Simulation summary

crystal & symmetry & case & functional & remark & result & measured \\
\hline
MnPdPt₃Ni₃ & P4mm & - & PW91 & - & total magnetic moment per atom 0.7 μB per atom & - \\
RuSi & P2₁3 & fixed FeSi cell & HSEsol & doubtful: the step to a band edge, which was taken from another method's bands, may not hold here & computed energy gap 0.7 eV & unstrained RuSi (P213): band gap = 0.31 eV (activated resistivity) \\